Calculated properties

formula  space group  system  functional  bulk modulus B [GPa]  observed
B1 gallium(III) arsenide  -  -  DFT (LDA)  91  GaAs (zincblende, F-43m): bulk modulus = 75.5 GPa (300 K)
MnPdNi6  P4/mmm  -  PET-OMat-S (machine-learned potential)  178  -
Ge7Sn  Cm  -  DFT-PBEsol  62  -
Sc2Ru3Cu3C2  Pmmm  -  PET-MAD-S 1.6 (machine-learned potential)  173  -
TiCo  Pm-3m  -  DFT-PBEsol  177  bulk modulus = 154 GPa
TiNi5  F-43m  -  EAM (force field)  134  -
In2SbAs  P-4m2  -  DFT (r2SCAN)  49  -
Y3Al4N7  C2/m  -  PET-OMat-S (machine-learned potential)  151  -
GeSi7  P-43m  -  DFT-PBE  85  -
Al3PAs2  P3m1  lattice fixed to that of Ga3PAs2  PET-OMAD-S (machine-learned potential)  76  -
MgCdZn4O6  P3m1  -  CHGNet 0.3.0 (machine-learned potential)  106  -
muriate of potash (KCl)  -  -  DFT (r2SCAN)  19  bulk modulus = 17.4 GPa (ultrasonic)